[DFT-r2SCAN] FeIr4In3 [P4/mmm, no. 123], on the lattice of FeIr4Al3: avg. NN distance r_NN = 2.581 Å, mean distance between the indium site and the 8 closest atoms = 2.606 Å
[PET-OMAD-S (machine-learned potential)] Sn2Hg3Se2Te3 [C2/m]: bulk elastic modulus = 52 GPa
[PET-OMat-S+D3(BJ) (machine-learned potential)] InGaO3 [Cmc21, no. 36]: atomic volume = 12.8 Å3/atom [observed: InGaO3 (P63/mmc): volume = 11.42 Å³/atom (diffraction)]
[RPA@r2SCAN] LiAgGaBO4 [I-4, no. 82]: E_f = -1.94 eV atom⁻¹